Crystal & Symmetry & System & measured & Method & Average volume per atom [Å³ per atom] \\
\hline
AuLi$_2$S$_2$Se$_2$Ta & Fmm2 & - & - & PET-MAD-S 1.6 (machine-learned potential) & 23.5 \\
Sr$_3$Zn & P4/mmm & +3% biaxial strain parallel to (001) & - & DFT-LDA & 35.5 \\
In$_2$Se & Fmm2 & - & - & r2SCAN meta-GGA & 28.1 \\
Co3N & P6322 & no spin & - & DFT (PBEsol) & 9.1 \\
MnO$_6$Sc$_2$Zr & R3 & - & - & rigid-ion Morse (force field) & 12.1 \\
B2 CaO & - & under 4 GPa & CaO (Fm-3m) at ambient pressure: volume 13.92 Å³/atom (298 K, diffraction) & HSE06 hybrid DFT & 12.0 \\
TlAlPAs & I41md & - & - & r2SCAN meta-GGA & 20.8 \\
SSc$_5$Ta$_4$ & I4/mmm & - & - & PET-OMat-S (machine-learned potential) & 21.1 \\
AlSe$_2$ & P6$_3$/mmc & - & - & r2SCAN+D3(BJ) & 21.0 \\
Ag$_4$Au$_3$Mg$_2$ & C2/m & under 20 GPa & - & EAM (force field) & 15.5 \\
AsB$_2$P & R3m & +1.2% biaxial strain parallel to (10$\bar{1}$0) & - & GFN1-xTB (tight binding) & 12.8 \\
As$_2$GaIn & P3m1 & - & - & r2SCAN meta-GGA & 25.6 \\